Q: What does DFT-HSE06 give for the (10-10) face of intermetallic Mg2Sc3Pd4 (space group P-3m1) (7.9 Å thick film)?
A: The D(E) averaged from about 0.2 eV below to about 0.2 eV above EF is 0.542 states/eV per atom.

Q: What does RS-DDH give for Sr2HfZrO6 (space group I4/m)?
A: The calculated bandgap is 5.91 eV.

Q: What does DFT-PBEsol give for K5H4F (space group Immm)?
A: The calculated smallest direct gap is 3.561 eV.

Task: estimate the HSE12s result for the (11-20) surface of YSc2S3 (space group P-3m1) (5.6 Å film).
Answer: calculated bandgap 0.00 eV

Q: What does DFT-HSE06 give for the (11-20) surface of alpha-Fe2O3 (space group R-3c) (4.7 Å film)?
A: The ionization potential is 6.20 eV.
Measurements on Fe2O3 (hematite (alpha, corundum type), R-3c) find an ionisation energy of 6.6 eV (film, photoelectron spectroscopy).

Task: estimate the PET-MAD-S 1.6 (machine-learned potential) result for an As atom occupying a Se lattice site (site 2 of 2) in niobium diselenide (space group Cm) (1 in every 24 substituted) (remark: doubtful: it includes the strain energy of another functional's geometry).
Answer: ΔE_sub 1.56 eV

Q: What does MS-B86bl give for the (010) face of intermetallic Au4Al (space group Cmmm) (14.6 Å thick film)?
A: The work function Φ is 4.99 eV.

Q: What does OFR2 give for intermetallic Ir2ZnAl (space group P4/mmm)?
A: The atomic volume is 13.4 Å3/atom.

Task: estimate the SCAN+rVV10 result for the (010) face of YAsS (space group Pnma) (3.8 Å thick film) (remark: doubtful: it includes the strain energy of another functional's geometry).
Answer: specific surface energy 0.75 J/m^2

Q: What does DFT-r2SCAN give for the neutral Ge vacancy in Zr8Ge2C3N3 (space group P-3m1) (supercell of 48 atoms)?
A: The D(E) averaged from about 0.4 eV below to about 0.4 eV above EF is 0.314 states/eV per atom.

Q: What does MS-B86bl give for intermetallic CuPt2NiAl4 (space group Pmmm)?
A: The atomic volume is 13.4 Å3/atom.

Q: What does DFT-r2SCAN give for a Bi atom occupying a Cd lattice site in tetragonal copper cadmium germanium selenide (1 in every 5 substituted)?
A: The calculated width of the largest electronic gap close to EF is 0.368 eV and the calculated highest occupied to lowest unoccupied eigenvalue gap is 0.000 eV.
Measurements on undoped Cu2CdGeSe4 (stannite, I-42m) find a band gap of 1.29 eV (300 K, indirect).

Q: What does DFT-HSE06 give for the neutral O vacancy (site 1 of 3) in ZrSrGeO5 (space group C2/c) (supercell of 32 atoms)?
A: The calculated width of the largest electronic gap close to EF is 4.443 eV and the calculated highest occupied to lowest unoccupied eigenvalue gap is 1.110 eV.

Q: What does DFT-r2SCAN give for the neutral Zn vacancy (next to 2 Hf and 10 Zn) in intermetallic HfZn8 (space group I4/mmm) (supercell of 27 atoms)?
A: The mean outward relaxation of the nearest neighbours around the defect is -0.043 Å and the largest displacement magnitude among host-lattice atoms is 0.141 Å.

Task: estimate the r2SCAN+rVV10+SOC result for a Si atom occupying a Ga lattice site in gallium aluminum antimonide GaAl3Sb4 (space group Pm) (1 in every 4 substituted) (remark: doubtful: it includes the strain energy of another functional's geometry).
Answer: ΔE_sub 1.60 eV

Q: What does DFT (LDA) give for the (001) face of calcium indium fluoride CaInF6 (space group Fm-3m) (17.2 Å thick film)?
A: The D(E) averaged from about 0.2 eV below to about 0.2 eV above EF is 1.817 states/eV per atom.

Task: estimate the DD-r2SCANH result for S substituting for Se in Sr5Se4Te (space group I4/m) (1 in 16).
Answer: calculated width of the largest electronic gap close to EF 3.653 eV and calculated highest occupied to lowest unoccupied eigenvalue gap 3.653 eV

Q: What does PBEsol+D3 give for the (100) face of ZnHg4Se2Te3 (space group Imm2) (6.6 Å thick film)?
A: The calculated bandgap is 1.03 eV.

Q: What does rVV10 give for neutral antisite Nb on the W sublattice (next to 3 S and 3 Te) in W2Nb2STe7 (space group P3m1) (supercell of 36 atoms)?
A: The D(E) averaged from about 0.4 eV below to about 0.4 eV above EF is 0.606 states/eV per atom.

Task: estimate the vdW-DF2 result for Pt2VSe4Te2 (space group C2/m).
Answer: D(E) averaged from about 0.4 eV below to about 0.4 eV above EF 0.509 states/eV per atom, spin polarization near EF 48.86 % and largest local spin magnetic moment μ_spin 1.547 μ_B

Task: estimate the DFT-HSE06 result for the (100) surface of Ni3CuAl2 (space group Cmmm) (5.2 Å film).
Answer: calculated bandgap 0.00 eV

Q: What does DFT (LDA) give for the (11-20) face of indium aluminum arsenide InAl3As4 (space group P3m1) (4.1 Å thick film)?
A: The EA is 3.73 eV.

Q: What does DFT-PBEsol give for AgBS2 (space group R3c)?
A: The formation energy is -0.27 eV atom⁻¹.

Q: What does HSE03 give for the (001) face of vanadium nickel silicide V2NiSi2 (space group C2/m) (15.2 Å thick film) (remark: doubtful: it includes the strain energy of another functional's geometry)?
A: The specific surface energy is 2.68 J/m^2.

Task: estimate the r2SCAN+rVV10 result for a two-dimensional crystal of vanadium(V) oxide (space group P21/c) (2-layer-thick film).
Answer: ionization potential 9.12 eV

Q: What does DFT-r2SCAN give for the neutral Si vacancy (site 7 of 8) in SnSi8C (space group Cm) (supercell of 30 atoms)?
A: The mean outward relaxation of the nearest neighbours around the defect is -0.594 Å and the largest displacement magnitude among host-lattice atoms is 2.103 Å.

Q: What does BLYP give for the (010) face of vanadyl molybdate (space group Cm) (9.3 Å thick film)?
A: The D(E) averaged from about 0.2 eV below to about 0.2 eV above EF is 0.351 states/eV per atom.

Task: estimate the DFT-r2SCAN result for the (010) face of intermetallic Zr2TiIr2In3 (space group Amm2) (6.4 Å thick film).
Answer: mean NN distance 2.654 Å, film thickness (nucleus to nucleus) 4.933 Å and closest atom–atom distance 2.515 Å

Q: What does DFT-r2SCAN give for the (100) face of calcium lead sulfide CaPb4S5 (space group Immm) (8.3 Å thick film)?
A: The EA is 2.73 eV.

Q: What does OFR2 give for the neutral Ir vacancy in intermetallic HfIrRhSn (space group I-4m2) (supercell size: 32 atoms, reference: pure elements) (remark: doubtful: it includes the strain energy of another functional's geometry)?
A: The E_form is 1.43 eV.

Q: What does DFT-HSE06 give for a Sb atom occupying a S lattice site (next to 1 Cu and 3 Ti) in copper titanium chromium sulfide Cu2Ti3CrS8 (space group R-3m) (1 in every 16 substituted) (remark: not the ground state; doubtful)?
A: The spin polarization near EF is 40.98 % and the total spin magnetic moment of the cell is 6.842 μ_B.

Q: What does DFT-HSE06 give for a slab cut parallel to the (0001) plane of intermetallic Mn3Co (≈8 Å thick, Co → Ir substitution at the outermost Co sites)?
A: The D(E) averaged from about 0.2 eV below to about 0.2 eV above EF is 0.643 states/eV per atom.